η2-CuAl by DFT-PBEsol => ΔEf -0.23 eV/atom; vs measured: formation enthalpy -9.5 kcal/mol (298 K)
orthorhombic Cs2Zn3SnP4 (Ibam) by DFT-r2SCAN => ΔEf -0.43 eV/atom
Cs2PbBr6 (Fm-3m) by r2SCAN+rVV10 => ΔEf -1.32 eV/atom
monoclinic lithium oxalate (Li2C2O4) (P2_1/c) by DFT-r2SCAN => ΔEf -1.71 eV/atom; vs measured: formation enthalpy -1375 kJ/mol (powder, 298.15 K, solution calorimetry)
cubic Ge32AsSe31 (Pm-3m) by DFT-r2SCAN => ΔEf -0.13 eV/atom
TlGd2CuSe4 (Cmcm) by r2SCAN+rVV10 => ΔEf -1.51 eV/atom
monoclinic Li5BiO5 (C2/m) by DFT-r2SCAN => ΔEf -1.77 eV/atom
monoclinic Ca2AgZn3 (Cm) by r2SCAN+rVV10 => ΔEf -0.29 eV/atom
triclinic In2SiS3 (P-1) by optB86b-vdW => ΔEf -0.53 eV/atom
cubic TiTaRe2 (Fm-3m) by r2SCAN+rVV10 => ΔEf -0.51 eV/atom
trigonal Sc2NH (P3m1) by DFT-r2SCAN => ΔEf -1.32 eV/atom
monoclinic SrCa5O6 (C2/m) by DFT (LDA) => ΔEf -3.28 eV/atom